Formula	Symmetry	System	expt.	Functional	Remark	Calculated lowest direct band-gap energy E_dir [eV]
YInO3 (yttrium indium oxide)	#155	-	-	HSEsol	-	4.086
Te11Se	#5	+2% biaxial strain in the (001) plane	-	HSE03	-	0.179
ordered Ga0.25Al0.75P0.75As0.25	#8	-	-	DFT-PBE	-	1.765
OsSe2 (osmium diselenide)	#58	-	-	B3LYP	-	1.588
Sc5SbSe2Te7	#156	-	-	DFT (LDA)	doubtful: the gap is so narrow that the bands may be crossed or inverted	0.369
cubic CsPbBr3	Pm-3m	+2.4% uniaxial strain along [110]	-	HSE06@PBE	-	2.336
GeSi3O8	P-4	+1.5% biaxial strain in the (001) plane, other dimensions held	-	DFT-PBEsol	-	5.142
ordered SnS1.5Se0.5	#156	at 2 GPa	-	PBE0@PBE	-	2.364
ordered Mg0.5Zn0.5O	#123	-2.4% uniaxial strain along [110]	Mg0.5Zn0.5O (alloy, P63mc): band gap = 4.5 eV (film)	GW (G0W0 from PBE)	-	4.086
Sr2TiSnO6	P4/mmm	on the lattice of Ba2TiSnO6	-	DFT-PBEsol	-	2.256
Pb3ZrTi2O9	#99	+1.5% biaxial strain in the (001) plane	-	DFT-PBE	-	1.743
SnSi2O6	C2/c	-	-	DFT-PBE	-	3.442
CaSnCl4	P4/nmm	at 1 GPa	-	GLLB-SC	-	5.018
Zr3Ge3N8	R3	+2% biaxial strain in the (0001) plane, other dimensions held	-	DFT (LDA)	-	2.070
PbSrHf2O6	#38	-	-	DFT-PBEsol	-	3.747
WTe2	-	sheet	-	DFT (r2SCAN)	-	1.110